First-principles data

triclinic Sn4Zn4SeSTe6 (#2) / PET-MAD-S 1.6 (machine-learned potential) / bulk modulus: 39 GPa
cubic Ba3GeO5 (#215) / HSE06 hybrid DFT / bulk modulus: 77 GPa
tetragonal YCrNi6 (#123) / DFT-LDA / bulk modulus: 191 GPa
C6H6GaIO2 (P-1) / rVV10 / bulk modulus: 12 GPa
orthorhombic La4RuNi3 (#25) / DFT (PBEsol) / bulk modulus: 66 GPa
monoclinic MnIrO4 (#4) / r2SCAN+D3(BJ) (remark: doubtful) / bulk modulus: 70 GPa
YVNi4 (F-43m) / PET-OMat-S (machine-learned potential) (remark: not the ground state) / bulk modulus: 130 GPa
cassiterite (SnO2) / SG4 / bulk modulus: 189 GPa; vs measured: bulk modulus 212.3 GPa (single crystal, 298 K, ultrasonic pulse superposition)
hexagonal Mo3Ru2Ni (#187) / DFT (PBEsol) / bulk modulus: 283 GPa
tetragonal Ta2Ga (#139) / r2SCAN meta-GGA / bulk modulus: 186 GPa
trigonal BaRhBiO6 (#162) / MACE-MPA-0 (machine-learned potential) / bulk modulus: 69 GPa
tetragonal CaMg2BN3 (#139) / r2SCAN meta-GGA / bulk modulus: 107 GPa
rhombohedral MgAl2PbO6 (#146) / optPBE-vdW / bulk modulus: 164 GPa
monoclinic Mg2BeCd2HgSe6 (#6) / PET-OMat-S (machine-learned potential) / bulk modulus: 47 GPa
tetragonal TiRhCoGa (#119) / PET-OMat-S (machine-learned potential) / bulk modulus: 183 GPa
orthorhombic MgWMn2B4 (#47) / DFT (PBEsol) / bulk modulus: 200 GPa
rhombohedral LuYAsSb (#160) / HSE06 hybrid DFT / bulk modulus: 73 GPa
tetragonal PrAg2Ga2 (#139) / PET-OMat-S (machine-learned potential) / bulk modulus: 74 GPa
cubic HfNi4Li (#216) / r2SCAN meta-GGA / bulk modulus: 168 GPa
Se2F (C2/m) / SevenNet-l3i5+D3(BJ) (machine-learned potential) / bulk modulus: 33 GPa
tetragonal CoPt2Pd5 (#139) / MACE-MPA-0 (machine-learned potential) / bulk modulus: 186 GPa
trigonal Cd2Mn2SeTe3 (#156) / MACE-MPA-0 (machine-learned potential) / bulk modulus: 38 GPa
orthorhombic ordered Hf0.5Zr0.5O2 (#65) / DFT (PBEsol) / bulk modulus: 220 GPa
orthorhombic BaCa2Al (#63) / DFT (PBEsol) / bulk modulus: 21 GPa